First-principles data

We ran LDA on β-PbO (space group Pbcm, orthorhombic) (-1% (100) biaxial strain) and found that its lowest ω$_{opt}$(Γ) (< 0 if imaginary) is 58.55 cm-1. When KNaO (space group P4/nmm, tetragonal) is calculated with PBEsol, the mean atomic volume is 16.3 Å³/atom. When CrIr$_{3}$ (space group Pm$\bar{3}$m, cubic) (+1.5% (110) biaxial strain) is calculated with v2-sregTM, the density of states within about 0.2 eV of the Fermi energy is 0.727 states/eV per atom, the average band velocity magnitude at E$_{F}$ is 5.478 10⁵ m/s, the spin polarisation in the vicinity of the Fermi level is 42.57 % and the highest spin moment of any atom is 2.053 μ_B. As measured, InVO4 (Cmcm) has a volume of 13.53 Å³/atom (diffraction). We ran WC on InVO$_{4}$-V and found that its mean atomic volume is 11.1 Å³/atom. When Au$_{2}$Ga$_{2}$P$_{2}$SbAs (space group P2, monoclinic) is calculated with sX-LDA, the theoretical E$_{gap}$ is 0.00 eV. When MgZn2S2Se (space group I-4m2) is calculated with LDA, the bulk modulus K is 78 GPa. We ran optPBE-vdW on AlNiCu$_{2}$ (space group Pmm2, orthorhombic) and found that its mean atomic volume is 12.3 Å³/atom. When K2AgF3 (space group Immm) is calculated with r²SCAN+SOC, the E$_{form}$ is -2.32 eV/atom.